DFT results

With HSE06, we obtain for B$_2$CS (space group I-42d, no. 122) a calculated E$_g$ (direct) of 2.238 eV and a hole effective mass (harmonic mean over directions) of 0.328 m_e.
Calculations on TiCo$_2$Al$_3$ (space group P4/mmm, no. 123) with PET-OMat-S (machine-learned potential) yield a shear modulus (VRH average) of 92.21 GPa, a polycrystalline Young's modulus (Hill) of 227.8 GPa, a second-order elastic constant C$_{11}$ of 238.4 GPa, a second-order elastic constant C$_{12}$ of 83.44 GPa, a second-order elastic constant C$_{13}$ of 108.4 GPa and a second-order elastic constant C$_{33}$ of 212.1 GPa.
With MACE-MPA-0 (machine-learned potential), we obtain for Au$_5$Li (space group P4/mmm, no. 123) a ΔH$_f$ of -0.17 eV per atom.
With MACE-MPA-0 (machine-learned potential), we obtain for VFe2ZnN (space group P4/mmm) (remark: not the ground state) a volume of 11.2 Å^3/atom.
Calculations on 3C-AlN with HSE06 yield a calculated E$_g$ (direct) of 5.581 eV. As measured, AlN (F-43m) has a smallest direct gap of 5.93 eV (film, spectroscopic ellipsometry).
With PBEsol, we obtain for LiCuHfBr6 (space group R3) (remark: doubtful: the cell and its end members may not have kept one structure) a ΔH$_{mix}$ relative to Cu$_2$HfBr$_6$ (R-3) and Li$_2$HfBr$_6$ (R-3) of 5.284 meV atom⁻¹.
Calculations on Zr$_6$AlN (space group R-3, no. 148) with PBEsol yield a calculated band gap of 0.00 eV.
Calculations on CoInO$_4$ (space group P2$_1$/c, no. 14) (keeping the IrInO$_4$ lattice) with SevenNet-l3i5 (machine-learned potential) yield a lowest zone-center optical phonon frequency (negative if imaginary) of -27.57 cm^-1.